## cubic perovskite MgCsF3
HSE06 results
theoretical Eg^dir: 9.01 eV
D_calc: 4.77 g/cm³
energy above the convex hull of competing phases: 65 meV atom⁻¹

## Au2Cs2Cl5 (P-1)
rev-vdW-DF2 results
net spin moment: 0.00 Bohr magnetons per atom

## MgGeN2 (Pmc21)
r²SCAN, averaged at 300 K results
average hole effective mass: 1.53 m₀

## dolomite-type MgCdC2O6 (R-3)
DD-r²SCANH with spin-orbit coupling results
excess of the smallest direct bandgap over the fundamental bandgap at the DD-r2SCANH level: 0.77 eV

## La4PoO4Se (P4/mmm), temperature: 300
Boltzmann equation in PET-MAD, on a structure that the potential relaxed and DFT didn't results
κC/(κP + κC) at 300 K (phonon BTE, ML potential): 2 %
4ph share of the total scattering rate of heat-carrying phonons at 300 K (phonon BTE with an ML potential): 12 %
MFP below which phonons contribute 50% of κ_lat at 300 K (ML potential, BTE): 26.4 nm

## TiTe (P-6m2)
r2SCAN results
D_calc: 6.86 g/cm³
energy above the convex hull of competing phases: 104 meV atom⁻¹
cohesive energy: 4.19 eV/atom
N(EF): 0.25 per eV per atom

## cubic ZrCaF6
r2SCAN results
enthalpy of formation: -4.11 eV/atom

## Hg2GeTe4 (I-4)
r²SCAN+rVV10 results
enthalpy of formation: -0.13 eV/atom

## Sn2Pd9SrP3 (P6_3/mmc)
r2SCAN results
enthalpy of formation: -0.63 eV/atom

## Ru2Y5 (C2/c)
r²SCAN+rVV10 results
enthalpy of formation: -0.30 eV/atom
experiment: formation enthalpy = -191.1 kJ/mol (powder, direct synthesis calorimetry at 1473 K)

## Al2CaP2 (R-3m)
HSE06 results
theoretical energy gap: 0.77 eV

## BeB2C2 (Pmc21)
r2SCAN results
D_calc: 2.29 g/cm³
cohesive energy: 6.42 eV/atom